Simulation summary

We ran SCAN on alpha-Zr (P63/mmc) (+1.5% shear strain between [11-20] and [0001]) and found that its D(E) averaged from about 0.2 eV below to about 0.2 eV above E_F is 0.938 states/eV per atom and its average Fermi velocity is 3.294 10⁵ m/s.
We ran DFT-HSE06 on Hf2GaC (P63/mmc) and found that its D(E) averaged from about 0.2 eV below to about 0.2 eV above E_F is 0.214 states/eV per atom.
When HfTaSi (Ima2) is calculated with DFT-PBEsol, the D(E) averaged from about 0.2 eV below to about 0.2 eV above E_F is 0.532 states/eV per atom, the Voigt–Reuss–Hill shear modulus is 123.5 GPa, the aggregate Young's modulus Y (VRH) is 303.0 GPa, the isotropic Poisson ratio (VRH) is 0.226, the polycrystalline P-wave velocity is 5.239 km/s and the polycrystalline transverse sound velocity is 3.116 km/s.
When Mg2Sc2Pd (I4/mmm, no. 139) is calculated with HISS, the D(E) averaged from about 0.2 eV below to about 0.2 eV above E_F is 0.364 states/eV per atom.
When Rh2MgIn (P4/mmm, no. 123) is calculated with r2SCAN+SOC, the D(E) averaged from about 0.2 eV below to about 0.2 eV above E_F is 0.315 states/eV per atom and the average Fermi velocity is 6.684 10⁵ m/s.
When CrB-type VB (Cmcm, no. 63) (-0.8% axial strain in the [010] direction) is calculated with DFT-PBEsol, the D(E) averaged from about 0.2 eV below to about 0.2 eV above E_F is 0.299 states/eV per atom, the average Fermi velocity is 4.018 10⁵ m/s, the energy relative to the unstrained structure is 1.172 meV per atom and the applied uniaxial stress (σ > 0 for tension) is -5.330 GPa.
We ran SCAN+rVV10 on MgSc2Cu (P4/mmm, no. 123) and found that its D(E) averaged from about 0.2 eV below to about 0.2 eV above E_F is 0.620 states/eV per atom and its average Fermi velocity is 3.801 10⁵ m/s.
We ran r2SCAN+SOC on SrLaAg2Pb2 (P-3m1, no. 164) and found that its D(E) averaged from about 0.2 eV below to about 0.2 eV above E_F is 0.489 states/eV per atom.
When CaLu2S3 (P-3m1) is calculated with PBEsol+U+D3(BJ)-ATM, the D(E) averaged from about 0.2 eV below to about 0.2 eV above E_F is 0.299 states/eV per atom.
We ran DFT-PBEsol on LaAuGa2 (R-3m, no. 166) (biaxial ε_∥ = -3%, (0001) plane) and found that its D(E) averaged from about 0.2 eV below to about 0.2 eV above E_F is 0.519 states/eV per atom, its average Fermi velocity is 5.350 10⁵ m/s, its energy relative to the unstrained structure is 21.51 meV per atom and its average in-plane stress (tensile positive) is -5.580 GPa.
We ran DFT-PBEsol on Al3Cu2 (I4/mmm, no. 139) (P = 4 GPa) and found that its D(E) averaged from about 0.2 eV below to about 0.2 eV above E_F is 0.334 states/eV per atom.
We ran r2SCAN+rVV10 on Hf2SbS (R3m) and found that its D(E) averaged from about 0.2 eV below to about 0.2 eV above E_F is 0.565 states/eV per atom and its average Fermi velocity is 5.233 10⁵ m/s.
We ran MS-PBEl on Au2Al (I4/mcm, no. 140) (remark: doubtful) and found that its D(E) averaged from about 0.2 eV below to about 0.2 eV above E_F is 0.209 states/eV per atom.
We ran DFT-PBEsol on TiGe (P63/mmc) and found that its D(E) averaged from about 0.2 eV below to about 0.2 eV above E_F is 0.281 states/eV per atom, its average Fermi velocity is 3.527 10⁵ m/s, its orientationally averaged unscreened plasma frequency is 2.361 eV, its basal-plane Drude plasma energy ħω_p is 2.158 eV, its Drude plasma frequency for light polarized along c is 2.722 eV and its orientation-averaged ρλ product is 38.62 10⁻¹⁶ Ω m².
When Ni3In2Au (P6/mmm, no. 191) is calculated with AM05, the D(E) averaged from about 0.2 eV below to about 0.2 eV above E_F is 0.796 states/eV per atom.
When Zr2MoAu (Fm-3m, no. 225) ((001)-plane biaxial strain: +3%, cell clamped out of plane) is calculated with DFT (LDA), the D(E) averaged from about 0.2 eV below to about 0.2 eV above E_F is 0.839 states/eV per atom and the average Fermi velocity is 3.787 10⁵ m/s.
When Ti (P6/mmm) (+0.75% uniaxial strain along [0001]) is calculated with DFT-r2SCAN, the D(E) averaged from about 0.2 eV below to about 0.2 eV above E_F is 0.845 states/eV per atom, the average Fermi velocity is 2.287 10⁵ m/s, the energy relative to the unstrained structure is 0.794 meV per atom and the applied uniaxial stress (σ > 0 for tension) is 1.853 GPa.
We ran DFT-r2SCAN on Ir2RhCu (I-4m2, no. 119) (with the lattice vectors of Ir2RhPt) and found that its D(E) averaged from about 0.2 eV below to about 0.2 eV above E_F is 1.048 states/eV per atom, its average Fermi velocity is 3.609 10⁵ m/s, its orientationally averaged unscreened plasma frequency is 5.630 eV, its basal-plane Drude plasma energy ħω_p is 6.482 eV, its Drude plasma frequency for light polarized along c is 3.326 eV and its orientation-averaged ρλ product is 7.116 10⁻¹⁶ Ω m².
We ran DFT (LDA) on ordered NiTe0.25S0.75 (Pm, no. 6) and found that its D(E) averaged from about 0.2 eV below to about 0.2 eV above E_F is 0.724 states/eV per atom.
We ran DFT-HSE06 on Ti2Cu3Ga (P4/mmm, no. 123) (with the lattice vectors of Ti2Ru3Ga) (remark: doubtful) and found that its D(E) averaged from about 0.2 eV below to about 0.2 eV above E_F is 0.380 states/eV per atom.
We ran DFT-PBEsol on PtRh2 (Cmcm, no. 63) and found that its D(E) averaged from about 0.2 eV below to about 0.2 eV above E_F is 1.838 states/eV per atom, its Voigt–Reuss–Hill shear modulus is 100.6 GPa, its aggregate Young's modulus Y (VRH) is 270.6 GPa, its orientationally averaged unscreened plasma frequency is 7.192 eV, its orientation-averaged ρλ product is 4.092 10⁻¹⁶ Ω m² and its isotropic Poisson ratio (VRH) is 0.345.
When Ta3CrMo2 (P4/mmm, no. 123) (with the lattice vectors of Ta3WMo2) is calculated with r2SCAN+rVV10, the D(E) averaged from about 0.2 eV below to about 0.2 eV above E_F is 0.904 states/eV per atom.
We ran AM05 on WC-type NbN (-3% axial strain in the [11-20] direction) and found that its D(E) averaged from about 0.2 eV below to about 0.2 eV above E_F is 0.106 states/eV per atom, its energy relative to the unstrained structure is 16.67 meV per atom and its applied uniaxial stress (σ > 0 for tension) is -17.40 GPa.
When Cu2AgAl3 (P4/mmm, no. 123) is calculated with DFT-HSE06, the D(E) averaged from about 0.2 eV below to about 0.2 eV above E_F is 0.265 states/eV per atom.
When ScCdGaAl (Pmmm) (on the lattice of ScZnGaAl) is calculated with r2SCAN+SOC, the D(E) averaged from about 0.2 eV below to about 0.2 eV above E_F is 0.279 states/eV per atom and the average Fermi velocity is 8.116 10⁵ m/s.
We ran MN15-L on Cu2SnTe3 (Imm2, no. 44) and found that its D(E) averaged from about 0.2 eV below to about 0.2 eV above E_F is 0.066 states/eV per atom.
We ran DFT-r2SCAN on Ta (Im-3m, no. 229) (+2% axial strain in the [001] direction) and found that its D(E) averaged from about 0.2 eV below to about 0.2 eV above E_F is 1.284 states/eV per atom, its average Fermi velocity is 6.074 10⁵ m/s, its orientationally averaged unscreened plasma frequency is 8.792 eV, its basal-plane Drude plasma energy ħω_p is 8.893 eV, its Drude plasma frequency for light polarized along c is 8.588 eV and its orientation-averaged ρλ product is 4.365 10⁻¹⁶ Ω m². Experimentally, unstrained Ta (Im-3m) has a plasma energy of 6.2 eV and a plasma energy of 7.2 eV (295 K, Drude fit).
We ran DFT-HSE06 on Ta2CoNi3 (R-3m, no. 166) and found that its D(E) averaged from about 0.2 eV below to about 0.2 eV above E_F is 0.767 states/eV per atom.
We ran PBEsol+SOC on NiGa2Se4 (I-4, no. 82) and found that its D(E) averaged from about 0.2 eV below to about 0.2 eV above E_F is 0.706 states/eV per atom, its maximum atom-resolved spin moment is 0.798 Bohr magnetons and its largest orbital moment magnitude on any atom is 0.095 Bohr magnetons.
We ran LAK on PtLiAgSb (F-43m, no. 216) and found that its D(E) averaged from about 0.2 eV below to about 0.2 eV above E_F is 0.289 states/eV per atom and its average Fermi velocity is 8.599 10⁵ m/s.
We ran DFT-PBEsol on PdAg3 (Pm-3m, no. 221) (remark: doubtful) and found that its D(E) averaged from about 0.2 eV below to about 0.2 eV above E_F is 0.277 states/eV per atom.
When SnGe3 (R-3m) (+1% uniaxial strain along [11-20]) is calculated with DFT-HSE06, the D(E) averaged from about 0.2 eV below to about 0.2 eV above E_F is 0.027 states/eV per atom, the energy relative to the unstrained structure is 0.828 meV per atom and the applied uniaxial stress (σ > 0 for tension) is 1.026 GPa.